Simulation summary

Within PBE, In₂Sb₂SeTe₅ (Cm, monoclinic) is found to have a volume of 33.5 Å³ per atom. In₂SbAs (P4̄m2, tetragonal) was studied in PBE, where its volume equals 32.9 Å³ per atom. Within MACE-MPA-0 (machine-learned potential), TaLu₃O₇ (C222₁, orthorhombic) is found to have a volume of 12.9 Å³ per atom. Within PBEsol, Cd₂SSe (R3m, rhombohedral) is found to have a volume of 26.3 Å³ per atom. Within PBEsol, Al₅Cu₂Rh₅Ti₂ (P4mm, tetragonal) is found to have a volume of 13.4 Å³ per atom. Within r2SCAN, InAl₂Cu₃O₆ (C2/m, monoclinic) is found to have a volume of 11.1 Å³ per atom. Within PBEsol, rock-salt tin selenide is found to have a volume of 26.3 Å³ per atom. Measurements on it find a volume of 27.27 Å³/atom (diffraction). Al₄ZnMgO₈ (F4̄3m, cubic) was studied in MACE-MPA-0 (machine-learned potential), where its volume equals 9.7 Å³ per atom. AlCu₂Ni (F4̄3m, cubic) was studied in SevenNet-0 (machine-learned potential), where its volume equals 12.0 Å³ per atom. Sn₂Pb₂Au (Aea2, orthorhombic) was studied in PET-MAD-S 1.6 (machine-learned potential), where its volume equals 27.8 Å³ per atom. Within PBEsol, Cr₂WSi₆ (C222, orthorhombic) is found to have a volume of 12.3 Å³ per atom. Al₂YLaO₆ (I4̄2m, tetragonal) was studied in PBEsol, where its volume equals 10.4 Å³ per atom. Within LAK, WMoPb₂O₈ (I4̄, tetragonal) is found to have a volume of 15.3 Å³ per atom. B2 ZnY was studied in PBEsol, where its volume equals 21.6 Å³ per atom. When it is measured, the volume is 22.90 Å³/atom (diffraction). Within PET-OMat-S (machine-learned potential), PtNiTi₂Si₂ (P4̄m2, tetragonal) is found to have a volume of 15.8 Å³ per atom. SnZnCu₂SeS₃ (P1, triclinic) was studied in PBEsol, where its volume equals 20.3 Å³ per atom.